Computed values

Cu5Si2 (C2/m) by r²SCAN => ρ 7.57 g/cm3, E_compound − E_competing phases 68 meV per atom, cohesive energy 4.12 eV per atom, density of states at the Fermi level 0.31 per eV per atom
Nb₂C (P-3m1, No. 164) by r2SCAN+D4 => compression modulus 234 GPa
(112) Mn₃Fe₃Ga₂ surface (P-4m2, No. 115), slab: large by r²SCAN => ΔE_ads(COOH) at the r²SCAN level -1.61 eV, ΔE_ads(HCOO) at the r²SCAN level -2.35 eV, adsorption energy of COOH relative to that of HCOO at the r²SCAN level 0.735 eV
Tl₂TiS₃ (C2/c, No. 15) by r2SCAN+rVV10 => V/N 25.6 Å³/atom
Ca₂Pt₂Al (C2/c, No. 15) by r²SCAN => compression modulus 84 GPa
Ba₄Nb₂₅O₄₀ (P2/m, No. 10) by r²SCAN => mean linear thermal expansion coefficient at room temperature within the full quasi-harmonic approximation (r2SCAN) 7.1 ×10⁻⁶ K⁻¹, percentage of the positive CTE contribution offset by negative-Grüneisen modes at room temperature (r2SCAN) 0.00 %
Ag₃AuS₂ (R-3m, No. 166) by r²SCAN => ρ 6.35 g/cm3, E_compound − E_competing phases 42 meV per atom, cohesive energy 3.08 eV per atom [measured: Ag3AuS2 (uytenbogaardtite, R-3c): density = 8.3 g/cm³]
RbC₄O₃N₂H₄Cl (P2₁/c, No. 14) by a learned potential, on slabs that it relaxed and DFT didn't => average surface energy of the equilibrium crystal shape from slabs relaxed with a machine-learned potential rather than DFT 0.22 J/m^2, area fraction of the dominant facet family in the Wulff shape (MLIP-relaxed slabs, no DFT relaxation) 25 %, flatness of the equilibrium crystal shape from slabs relaxed with a machine-learning potential rather than DFT 1.62, elongation of the equilibrium crystal shape from slabs relaxed with a machine-learned potential rather than DFT 1.14, Wulff particle sphericity Ψ (surface slabs relaxed by a machine-learning force field, not DFT) 0.88
(110) CaIn₃ surface (Pm-3m, No. 221) by r2SCAN+rVV10 => γ_surf 0.87 J/m^2
BiFe(BO₃)₂ (R-3, No. 148) by r2SCAN+U => calculated band-gap energy 2.28 eV
Ni3CdN (Pm-3m), (100) surface, no spin by r²SCAN => γ_surf 1.46 J/m^2
HfSn6Te8 (R-3) by r2SCAN+rVV10 => V/N 35.2 Å³/atom
NiIrGe2 (P21/m), (011) surface, no spin by r²SCAN => E_vac − EF 4.65 eV
(001) HfPt₂Cu surface (Pmmn, No. 59) by learned potential, on a structure that it relaxed and DFT didn't => adsorption energy of CO predicted by a machine-learned interatomic potential on its own optimized structure, with no DFT optimization -0.751 eV
CeOsPN (P4/nmm, No. 129) by r²SCAN => E_form -1.17 eV per atom
(0001) hexagonal Ge₂Sb₂Te₅ surface (P-3m1, No. 164) by r2SCAN+D4 => γ_surf 0.12 J/m^2
(001) Hf₂TiSi₂ surface (P4/mbm, No. 127) by r²SCAN (remark: on the Hf side of (001), nearest to Hf) => dissociation barrier of adsorbed H₂O (r2SCAN) 0.18 eV, ETS(H₂O dissociation, r²SCAN) -0.907 eV
(211) Ca₂Ta₂O₇ surface (Fd-3m, No. 227) by r²SCAN => γ_surf 1.95 J/m^2
columbite CaNb₂O₆ by HSE06 => calculated Eg^dir 5.54 eV, calculated fundamental gap including spin–orbit effects 5.46 eV, ρ 4.71 g/cm3, E_compound − E_competing phases -34 meV per atom [measured: density = 4.7 g/cm³ (orthorhombic, single crystal, directly measured, not X-ray, direct density measurement)]
LaGaGe₂O₇ (P2₁/c, No. 14) by HSE06 => E_form -2.26 eV per atom
(112) B₂CS surface (I-42d, No. 122) by r2SCAN+rVV10 => γ_surf 2.08 J/m^2
La3Cu4 (Immm) by r²SCAN => V/N 23.2 Å³/atom
Ca₄As₃ (Pbam, No. 55) by r2SCAN+rVV10 => V/N 25.5 Å³/atom [measured: volume = 25.64 Å³/atom (150 K, diffraction)]
(001) Nb₃Be₂B₄ surface (C2/m, No. 12) by r²SCAN => γ_surf 2.82 J/m^2
KSCN (Pbcm, No. 57) by r²SCAN => ρ 1.93 g/cm3, E_compound − E_competing phases 32 meV per atom, cohesive energy 4.57 eV per atom [measured: density = 1.886 g/cm³ (orthorhombic, 287 K)]
Ti₂NbC₃ (P-3m1, No. 164) by r²SCAN => E_form -0.89 eV per atom
Li₁₆Tl₁₅Zn₁₆PdS₃₂ (P1, No. 1) by r2SCANh => V/N 20.8 Å³/atom
Na₃Ca₃AlP₄ (P6₃mc, No. 186), Cu_{Al} center by r2SCAN, against HSE06's band edges => donor ionization energy ΔED from the conduction band edge 1.64 eV, trap depth of the deepest defect level, relative to the nearest band edge 0.90 eV
Tl₂Ti₂O₅ (C2/m, No. 12) by HSE06 => total magnetic moment per atom 0.00 Bohr magnetons per atom
TbDy3Al8 (R3m) by r²SCAN => elongation of the Wulff shape 1, equilibrium crystal shape (ECS) flatness 1, Wulff-averaged surface energy 1.43 J/m^2, energy of formation of a 5 nm nanocrystal -0.371 eV per atom, ECS sphericity 0.98
(102) MgPd₅Sb surface (P4/mmm, No. 123) by r²SCAN => γ_surf 1.44 J/m^2
ZnSiAsP (I2₁2₁2₁, No. 24) by r2SCANh => V/N 20.1 Å³/atom